DFT results

r2SCAN+rVV10 gives Y<sub>6</sub>TiF<sub>22</sub> (P-1, triclinic) a calculated band gap of 5.27 eV.

DFT (r2SCAN) predicts that BeSiAsP (Cc) has a volume of 17.8 Å³/atom.

DFT (r2SCAN) predicts that Na<sub>6</sub>CaTi<sub>7</sub>Te<sub>14</sub> (P-3, trigonal) has a volume of 27.1 Å³/atom.

DFT (r2SCAN) predicts that YZn<sub>2</sub>MoO<sub>6</sub> (P-1, triclinic) has a volume of 12.2 Å³/atom.

DFT (r2SCAN) predicts that FeInO3 (C2/m) has a net magnetization of 0.00 Bohr magnetons per atom.

DFT (r2SCAN) gives Ca2Si (Fm-3m) an enthalpy of formation of -0.55 eV per atom. Experimentally, Ca2Si (Pnma) has a formation enthalpy of -168 kJ/mol (powder, 298 K, Knudsen effusion mass spectrometry and microbalance).

DFT (r2SCAN) predicts that Sr2RuIO6 (P-1) has a largest local moment of 1.36 μB, a net magnetization of 0.00 T, an abs((N_↑ − N_↓)/(N_↑ + N_↓)) at E<sub>F</sub> of 0.00 % and a ferromagnetic stabilization energy relative to the lowest competing magnetic order of -97 meV per magnetic atom.

DFT (r2SCAN) gives Ca<sub>3</sub>As<sub>2</sub> (Pnma, orthorhombic) a net magnetization of 0.00 Bohr magnetons per atom.

r2SCAN+rVV10 gives CuCoAuSe<sub>3</sub> (C2/m, monoclinic) a net magnetization of 0.00 Bohr magnetons per atom.

DFT (r2SCAN) gives TiMn<sub>2</sub>Rh (P4/nmm, tetragonal) a volume of 14.8 Å³/atom.

DFT (r2SCAN) gives Li<sub>2</sub>AgF<sub>6</sub> (P2<sub>1</sub>/c, monoclinic) (remark: the magnetic order is undecided) a net magnetization of 0.11 Bohr magnetons per atom.

r2SCAN+U predicts that CuCrTiO<sub>4</sub> (C222<sub>1</sub>, orthorhombic) has a volume of 10.5 Å³/atom.

r2SCAN+U gives SrCuCrF<sub>6</sub> (P2<sub>1</sub>, monoclinic) (remark: the magnetic order is undecided) a largest local moment of 2.38 μB, a net magnetization of 0.00 T and a ferromagnetic stabilization energy relative to the lowest competing magnetic order of 0.0 meV per magnetic atom.

DFT (r2SCAN) gives ScTaCo4Al2 (P4/mmm) a largest local moment of 1.07 μB, a net magnetization of 0.00 T, an abs((N_↑ − N_↓)/(N_↑ + N_↓)) at E<sub>F</sub> of 0.00 % and a ferromagnetic stabilization energy relative to the lowest competing magnetic order of -34 meV per magnetic atom.

DFT (r2SCAN) predicts that a (021)-oriented surface of MnS (Ibam, orthorhombic) (remark: perhaps lowered by a distortion) has a γ<sub>surf</sub> of 0.41 J m-2.

DFT (r2SCAN) predicts that MoCrP2 (P-6m2) (no spin) has a calculated band gap of 0.00 eV.

hybrid DFT (HSE06) predicts that TlRuO<sub>4</sub> (P2/c, monoclinic) has an enthalpy of formation of -0.74 eV per atom.

r2SCAN+rVV10 gives Pb<sub>2</sub>InGaTe<sub>5</sub> (Pna2<sub>1</sub>, orthorhombic) a volumetric mass density of 6.53 g/cm^3 and a cohesive energy (E<sub>coh</sub>) of 3.12 eV per atom.

r2SCAN+rVV10 predicts that HgCd<sub>2</sub>BeTe<sub>4</sub> (P-42m, tetragonal) has a calculated band gap of 0.53 eV.

r2SCAN+DMFT at 600 K, paramagnetic gives KSrNbVO<sub>6</sub> (I4<sub>1</sub>22, tetragonal) (double counting: following, bands: r2scan, kelvin: 600) a DMFT bandgap E<sub>g</sub> in the PM phase of 0.0 eV, a largest long-time local moment (z component, paramagnetic DMFT) of 0.62 μB and a maximum instantaneous local moment along a single axis (DMFT) of 1.56 μB.

hybrid DFT (HSE06) gives B3AsO6 (R3) a calculated smallest direct gap of 7.01 eV.

r2SCAN+rVV10 predicts that Ti<sub>5</sub>As<sub>2</sub> (Pnma, orthorhombic) (remark: the magnetic order is undecided) has a largest local moment of 0.47 μB, a net magnetization of 0.03 T and an abs((N_↑ − N_↓)/(N_↑ + N_↓)) at E<sub>F</sub> of 7 %.

DFT (r2SCAN) gives orthorhombic CrB a largest local moment of 0.59 μB, a net magnetization of 0.00 T, an abs((N_↑ − N_↓)/(N_↑ + N_↓)) at E<sub>F</sub> of 0.00 % and a ferromagnetic stabilization energy relative to the lowest competing magnetic order of -8 meV per magnetic atom.

DFT (r2SCAN) gives La<sub>2</sub>Co<sub>2</sub>Ru (C2/m, monoclinic) a largest local moment of 1.85 μB, a net magnetization of 0.00 T, an abs((N_↑ − N_↓)/(N_↑ + N_↓)) at E<sub>F</sub> of 0.00 % and a ferromagnetic stabilization energy relative to the lowest competing magnetic order of -19 meV per magnetic atom.